Simulation summary

With HSE, we obtain for PbGe4SiN8 (I-4) (+1.6% uniaxial strain along [001]) a calculated band gap of 2.62 eV.

With r²SCAN, we obtain for SnAg3Pt4 (I4/mmm, No. 139) (-1.2% biaxial strain in the (110) plane) a lattice parameter along the a axis of 4.144 Å, a unit cell dimension c of 15.22 Å, a calculated density of 15.53 g/cm³, a mean distance to the closest neighbouring atom of 2.798 Å, a shortest bond length from Ag to its first coordination sphere of 2.787 Å and a longest Ag–X distance (X = first-shell neighbor) of 2.969 Å.

Calculations on defect chalcopyrite mercury indium selenide with WC yield a calculated band gap of 0.46 eV. In the lab, it shows a band gap of 1.58 eV (experimental column of Table 2).

With MS-PBEl, we obtain for FeZr2Ga2 (P4/mbm) (on the lattice of FeTi2Ga2) a calculated band gap of 0.00 eV.

Calculations on Al5InP2As4 (P3m1, No. 156) with HSE yield a volume of 22.9 Å³/atom.

With GGA-PBEsol, we obtain for YGa3 (Pm-3m) (-1% biaxial strain in the (001) plane) a volume of 18.3 Å³/atom.

Calculations on B19 RhMo (+2% biaxial strain in the (100) plane) with GGA-PBEsol yield a volume of 14.7 Å³/atom.

Calculations on ZnPd2Y (Pmma, No. 51) with LAK yield a density of states within about 0.2 eV of the Fermi energy of 0.437 states/eV per atom.

Calculations on RbMgBiCl6 (P312) (at 3 GPa) with HSE yield a volume of 28.1 Å³/atom.

Calculations on ZrTaCSn (P3m1) (P3m1 order with 17% unlike pairs) with r²SCAN yield a calculated density of 9.967 g/cm³, a mean distance to the closest neighbouring atom of 2.435 Å, a lattice parameter along the a axis of 3.303 Å and a unit cell dimension c of 28.42 Å.

With GGA-PBEsol, we obtain for InBi2O4F (C2/m, No. 12) (+0.8% biaxial strain in the (001) plane) a median optical transition energy E_med of 6.014 eV, an E_strain of 0.683 meV atom⁻¹ and an average in-plane normal stress (+ tensile, − compressive) of 1.435 GPa.

With SCAN+rVV10, we obtain for tetragonal perovskite strontium hafnate (+1.5% uniaxial strain along [110]) an E_strain of 2.524 meV atom⁻¹ and an applied uniaxial stress (σ > 0 for tension) of 4.178 GPa.

With optB88-vdW, we obtain for Zn3IrTi4 (Pmmm, No. 47) (remark: doubtful: it includes the strain energy of another functional's geometry) a ΔEf of -0.42 eV per atom.

With r²SCAN, we obtain for AlFeGe (P42/mmc, No. 131) a ΔEf of 0.02 eV per atom.

Calculations on Mo3NbSe7Te (P3m1, No. 156) with r2SCAN+D3(BJ) yield a volume of 21.3 Å³/atom.

With optB88-vdW, we obtain for rhombohedral graphite (C) (R-3m) (-0.75% uniaxial strain along [11-20]) an E_strain of 1.556 meV atom⁻¹ and an applied uniaxial stress (σ > 0 for tension) of -7.706 GPa.

Calculations on CuAuK2Te2 (C2/m, No. 12) with PBE0-1/3 yield a calculated direct band gap of 3.417 eV and a median optical transition energy E_med of 6.217 eV.

Calculations on C10H8ClP3 (P-1, No. 2) with r2SCAN+D3(BJ) yield a calculated density of 1.494 g/cm³, a mean distance to the closest neighbouring atom of 1.260 Å, a lattice parameter along the a axis of 4.196 Å, a lattice parameter b of 11.74 Å, a unit cell dimension c of 12.33 Å and an average first-shell bond length around the P site of 1.671 Å.

Calculations on Al3CoW2 (R-3m, No. 166) (+3% biaxial strain in the (0001) plane) with PET-OMAD-S (machine-learned potential) yield a volume of 14.1 Å³/atom.

With r²SCAN, we obtain for W5Nb2 (R-3m, No. 166) (+1% biaxial strain in the (11-20) plane) a volume of 16.6 Å³/atom.

With r²SCAN, we obtain for PdS (palladium(II) sulfide) (P63/mmc, No. 194) (+1% biaxial strain in the (0001) plane) (remark: doubtful) a Fermi velocity averaged over the Fermi surface of 3.539 10⁵ m/s.

Calculations on Sb2AsTe (C2/m, No. 12) (+4.5% shear strain between [010] and [100]) with GGA-PBEsol yield a density of states within about 0.4 eV of the Fermi energy of 0.545 states/eV per atom, an E_strain of 3.957 meV atom⁻¹ and a shear component of the stress tensor of 0.954 GPa.

Calculations on C8H6BrN3O2 (P-1, No. 2) (at 1 GPa) with rVV10 yield a min. optical phonon freq. at Γ (imag. as negative) of 48.56 cm⁻¹.

Calculations on NiPt2La (P4/mmm, No. 123) with DFT-LDA yield a ΔEf of -0.58 eV per atom.

Calculations on IrCu2Al3 (P-3m1) with HSE yield a density of states within about 0.2 eV of the Fermi energy of 0.207 states/eV per atom.

With SevenNet-l3i5 (machine-learned potential), we obtain for PdTcO4 (P21/c, No. 14) (remark: without LO-TO splitting) a maximum zone-center phonon frequency (no LO-TO splitting) of 670 cm⁻¹.

Calculations on TlSrO6Br (P312, No. 149) with MACE-MPA-0 (machine-learned potential) yield a shear modulus (VRH average) of 29.17 GPa, a Hill Young's modulus EH of 77.31 GPa, an elastic stiffness c11 of 140.7 GPa, an elastic stiffness c12 of 83.78 GPa, an elastic stiffness c13 of 39.02 GPa and an elastic stiffness c33 of 92.42 GPa.

With GGA-PBEsol, we obtain for AlCuAgPt (Pmmm, No. 47) a S-wave velocity of the polycrystalline material of 2.094 km s⁻¹ and a θD^el of 290.1 K.

With HSE, we obtain for Ga6Cs (Pm-3m, No. 221) a calculated band gap of 0.00 eV.

With MACE-MPA-0 (machine-learned potential), we obtain for NiFeTaTi (F-43m, No. 216) (remark: without LO-TO splitting) a maximum zone-center phonon frequency (no LO-TO splitting) of 216 cm⁻¹.

Calculations on Ca2SnN2 (C2/m) with PET-OMat-S (machine-learned potential) yield a volume of 17.3 Å³/atom.

With HSE, we obtain for Cu3Pd4Pt (Pmmm, No. 47) a calculated band gap of 0.00 eV.